When mercury selenide (HgSe) in Cmc2_1 is calculated with Stillinger-Weber (force field), the modulus of rigidity (Hill average) is 18.83 GPa, the E_Hill is 50.37 GPa, the VRH Poisson's ratio is 0.337, the isotropic aggregate V_P is 3.050 km s⁻¹, the transverse acoustic velocity v_T in polycrystalline form is 1.511 km s⁻¹ and the elastic Debye temperature θ_D is 166.0 K. Experimentally, HgSe (F-43m) has a shear modulus of 14.8 GPa (isotropic average of measured elastic constants), a Poisson's ratio of 0.361 (isotropic average of measured elastic constants) and a Debye temperature of 151 K.